| formula | space group | case | method | remark | ionisation energy [eV] | experiment |
|---|---|---|---|---|---|---|
| TaInS2Se2 | Pm, #6 | two-dimensional structure, N = 3 layers | vdW-DF-cx | doubtful | 5.77 | - |
| 3R-zirconium dichloride | - | two-dimensional structure, 1-layer-thick film | PBE+rVV10L | - | 4.00 | - |
| chalcopyrite copper indium diselenide | I-42d, #122 | (110)-oriented surface, 6.2 Å thin film | AM05 | - | 5.11 | CuInSe2 (I-42d): ionisation energy = 5.65 eV (single crystal, (011) face, photoelectron spectroscopy) |
| ordered MgS0.5Se0.5 | P3m1, #156 | (11-20)-oriented surface, 10.4 Å thin film | PW91 | - | 6.34 | - |
| ordered Si0.5Ge0.5 | Amm2, #38 | (010)-oriented surface, 5.9 Å thick hydrogen-passivated film | r2SCAN meta-GGA | - | 4.84 | - |
| SnTi2ZrS8 | Pm, #6 | two-dimensional structure, 1-layer-thick film | PBE+D3(BJ) | - | 6.19 | - |
| ZnMnSe2 | P3m1, #156 | (11-20)-oriented surface, 4.0 Å thin film | DFT-LDA | - | 5.27 | - |
| ottemannite tin sesquisulfide | - | (010)-oriented surface, 7.6 Å thin film | DFT (PBEsol) | - | 5.81 | Sn2S3 (Pnma): ionisation energy = 4.66 eV (single crystal, 300 K, XPS) |
| B4 magnesium oxide | - | (11-20)-oriented surface, 6.6 Å thin film | HSE06 hybrid DFT | - | 6.71 | MgO (Fm-3m): ionisation energy = 9.1 eV (UPS) |
| In3NPAs | Cm, #8 | (010)-oriented surface, 8.1 Å thin film | r2SCAN meta-GGA | - | 5.32 | - |
| cesium peroxide | Immm, #71 | (010)-oriented surface, 9.5 Å thin film | r2SCAN meta-GGA | - | 2.41 | - |
| GaAlN2 | Pmc21 | (010) surface, 11.0 Å film | DFT (PBEsol) | - | 5.81 | - |
| ordered Cd0.5Zn0.5Se0.5Te0.5 | P3m1, #156 | (11-20)-oriented surface, 8.7 Å thin film | DFT (PBEsol) | - | 5.52 | - |
| TiGe | P6_3/mmc, #194 | (0001)-oriented surface, 7.6 Å thin film | DFT (PBE) | - | 4.59 | - |
| orthorhombic germanium selenide | - | two-dimensional structure, N = 3 layers | HSE06@PBE | - | 4.78 | GeSe (orthorhombic (GeS-type, Pnma)): ionisation energy = 5.47 eV (photoemission) |
| GaBSb2 | R3m, #160 | (11-20)-oriented surface, 4.0 Å thin film | DFT (PBE) | - | 5.00 | - |
| ordered Ge0.5Si0.5O2 | C222_1, #20 | (110)-oriented surface, 10.0 Å thin film | DFT (PBEsol) | - | 8.08 | - |
| Sn2SeTe | R-3m | (11-20) surface, 8.7 Å film | DFT (PBEsol) | - | 4.53 | - |
| hexagonal diamond silicon | - | (10-10)-oriented surface, 16.6 Å thick hydrogen-passivated film | revTPSS | - | 4.54 | - |
| BiSbSeTe2 | C2/m, #12 | two-dimensional structure, N = 2 layers | PBE+D3(BJ) | - | 4.91 | - |
| zinc-blende ZnSe | F-43m | (110) surface, 8.1 Å film | AM05 | - | 5.82 | ionisation energy = 6.82 eV ((110) face, photothreshold) |
| zirconia | P4_2/nmc, #137 | (100)-oriented surface, 9.0 Å thin film | DFT (PBEsol) | - | 5.16 | - |
| PdSeS | Pca2_1, #29 | (100)-oriented surface, 8.8 Å thin film | DFT (PBEsol) | - | 4.87 | - |
| barium sulfide | - | film, in (110) orientation,, approx. thickness 11 Å, Sr instead of the outermost Ba | HSE06@PBE | - | 4.81 | - |